compound; symmetry; system; experiment; theory; remark; result
Sc4Mn4SiGe3; Pm; -; -; r2SCAN meta-GGA; not the ground state; "mean interatomic distance between silicon and its 9 nearest neighbouring atoms 2.699 angstrom; mean interatomic distance between germanium and its 9 nearest neighbouring atoms 2.729 angstrom"
La4Ti3O12; R-3; Y substituting for La (6-fold site), 1 in 12; undoped La4Ti3O12 (R-3): band gap 3.95 eV (powder, diffuse reflectance onset); r2SCAN meta-GGA; -; "calculated width of the largest electronic gap close to EF 3.428 eV; calculated electronic gap between occupied and empty levels 3.428 eV"
MgVO2; I41/amd; -; -; LC-ωPBE; -; "calculated width of the largest electronic gap close to EF 8.576 eV; calculated electronic gap between occupied and empty levels 8.576 eV; maximum site-projected spin moment 2.387 μ_B"
AgZn2AlSe4; I-42m; (100) surface, thickness t = 5.8 Å; -; SevenNet-l3i5 (machine-learned potential); -; surface energy σ 0.48 J m-2
K2NaLiPbO4; Cm; -; -; GGA-PBEsol; -; calculated band gap 1.17 eV
TiTaMo3; Fmm2; (010) surface, 9.1 Å film; -; GGA-PBEsol; -; DOS within ~0.2 eV of EF 1.011 states/eV per atom
1T''-vanadium ditelluride; -; sheet, 1-layer; -; HSE06+D3(BJ); -; "DOS within ~0.2 eV of EF 0.332 states/eV per atom; degree of spin polarisation around EF 42.01 %; maximum site-projected spin moment 1.924 μ_B"
MnNi4Si5Ge; Cm; -; -; HSE06 hybrid DFT; doubtful: it includes the strain energy of another functional's geometry; E_form -0.24 eV atom⁻¹